Calculated properties

Cs4MgCd5Te8 [I222, #23]
functional: r2SCAN+rVV10
bulk modulus: 20 GPa

Ag4Ir4O13 [F-43m, #216]
functional: r2SCAN
bulk modulus: 158 GPa

RhPd6Ag7Zn6 [Cm, #8]
functional: r2SCAN
bulk modulus: 138 GPa

La3AlN [P63/mmc]
functional: r2SCAN
bulk modulus: 59 GPa

Ti2BC [P21/m, #11]
functional: r2SCAN
bulk modulus: 204 GPa

Mg12FeO13 [R-3, #148]
functional: r2SCAN+U
bulk modulus: 167 GPa

Ca8Gd15AuO32 [C2/m, #12]
functional: r2SCAN
bulk modulus: 111 GPa

Li2O2 [P-62m, #189]
functional: r2SCAN
bulk modulus: 82 GPa
experiment: Li2O2 (P63/mmc): bulk modulus 94.77 GPa (powder, synchrotron XRD in a diamond anvil cell to 57 GPa)

BaZnS2 [P3121, #152]
functional: r2SCAN
bulk modulus: 48 GPa

CaSc8SiS10 [P1, #1]
functional: r2SCAN
bulk modulus: 72 GPa

MnRu3Ga4 [R-3m, #166]
functional: r2SCAN
bulk modulus: 188 GPa

Nb3S2 [I4/mmm]
functional: r2SCAN+D4
bulk modulus: 76 GPa

Ca2Ni3O8 [C2/m, #12]
functional: r2SCAN+U
bulk modulus: 147 GPa

Rb2NaInAs2 [Ibam]
functional: r2SCAN+rVV10
bulk modulus: 24 GPa

MgHfTe3 [R-3]
functional: r2SCAN+rVV10
bulk modulus: 50 GPa

Al2MoO6 [P42/mnm, #136]
functional: r2SCAN
bulk modulus: 234 GPa

Ti2Re [P-3m1, #164]
functional: r2SCAN
bulk modulus: 191 GPa

Lu2Y2C3 [Cmmm, #65]
functional: r2SCAN+rVV10
bulk modulus: 103 GPa

Mg11V10O21 [Cm, #8]
functional: r2SCAN
bulk modulus: 178 GPa

Ba2PdGe2Si [Pmm2, #25]
functional: r2SCAN+rVV10
bulk modulus: 59 GPa

MgSc7In8Te16 [C2/m]
functional: r2SCAN+rVV10
bulk modulus: 39 GPa

BaSr2La3Te6 [P-4m2]
functional: PBEsol
bulk modulus: 47 GPa

Fe6Ni7Al14 [R-3]
functional: r2SCAN
bulk modulus: 132 GPa

Ca3Lu2Ge5 [Pnma, #62]
functional: r2SCAN
bulk modulus: 65 GPa

CuZnGaSi3S3 [C2/m, #12]
functional: r2SCAN+rVV10
bulk modulus: 84 GPa

La16Au24Al7I [Cm]
functional: r2SCAN
bulk modulus: 77 GPa

Ir2Au4Be3 [I4/mmm, #139]
functional: r2SCAN
bulk modulus: 183 GPa

Hf2NbWC4 [Pmmn]
functional: r2SCAN
bulk modulus: 299 GPa

Sr4Mg2Sb2S3 [P-3m1]
functional: r2SCAN+rVV10
bulk modulus: 48 GPa

BaCaYCuTeSe3 [Cmc21]
functional: r2SCAN+rVV10
bulk modulus: 53 GPa

SnGe7 [P-43m, #215]
functional: r2SCAN+rVV10
bulk modulus: 68 GPa

Ta4Mo2Ni16Ge7 [I4/mmm]
functional: r2SCAN
bulk modulus: 209 GPa